1. Na2HgSe2 (space group I4/mmm), (001) in-plane biaxial strain of -1.6%: DFT (r2SCAN) calculated minimum vertical band gap 1.715 eV
2. Ga3NAs2 (space group P3m1), external pressure of 1.5 GPa: SevenNet-l3i5 (machine-learned potential) volume per atom 19.0 Å³ per atom
3. MgTiRu2 (space group P4/mmm): DFT-PBEsol C13 109.3 GPa, C33 219.4 GPa, C44 74.26 GPa, direction-averaged Drude plasma frequency 6.087 eV, intraband plasma frequency ω_p (E ∥ ab) 6.147 eV, Drude plasma energy ħω_p along the c axis 5.967 eV
4. silicon (space group Ia-3), (001) in-plane biaxial strain of -2%: DFT-PBEsol volume per atom 17.5 Å³ per atom; vs experiment: unstrained Si (Ia-3): volume 18.26 Å³/atom (diffraction)
5. K2CaCl4 (space group C2/m), (010) in-plane biaxial strain of +1%: DFT-PBEsol volume per atom 28.7 Å³ per atom
6. magnesium boron nitride (space group P63/m), external pressure of 3 GPa: DSH calculated E_g 3.76 eV
7. Rb2H2Te (space group C2/c): DFT (LDA) ΔH_f -0.73 eV atom⁻¹
8. Zr2VAuN (space group P4/mmm): DFT-PBEsol ΔH_f -0.98 eV atom⁻¹
9. Hg3S2Te (space group R3m): DFT (r2SCAN) crystallographic density D_x 7.558 g cm⁻³, mean NN distance 2.608 Å, unit-cell parameter a 4.339 Å, cell length c 32.08 Å, mean Hg-site bond distance (CN = 4) 2.668 Å
10. rhombohedral indium monoselenide, (0001) in-plane biaxial strain of -1%: r²SCAN+D4 volume per atom 29.5 Å³ per atom
11. metacinnabar (mercury sulfide): r²SCAN0 calculated E_g 1.19 eV; vs experiment: HgS (F-43m): optical gap 0.54 eV (film, absorption edge from transmission and reflection)
12. Sc2NO (space group R-3m): DFT-PBEsol average DOS within approximately ±0.2 eV of the Fermi level 0.267 states/eV per atom, mean magnitude of the group velocity on the Fermi surface 6.780 10⁵ m/s, Hill-averaged shear modulus G_H 144.4 GPa, VRH-averaged elastic modulus E 349.3 GPa, C11 398.7 GPa, C12 100.7 GPa